C7H6ClN3O4S2 in P1, +1.5% (001) biaxial strain
functional: r2SCAN+D3(BJ)
volume: 11.4 Å³ per atom
lab value: unstrained C7H6ClN3O4S2 (P1): volume 11.34 Å³/atom (130 K, diffraction)

Cd4SSe2Te in Amm2, at 2 GPa
functional: vdW-DF-cx
volume: 27.7 Å³ per atom

Y-Pt-Pb compound YPt2Pb in P6_3/mmc
functional: PBEsol
volume: 20.5 Å³ per atom

V3Se4Te2 in P3m1, no spin
functional: rev-vdW-DF2
volume: 21.9 Å³ per atom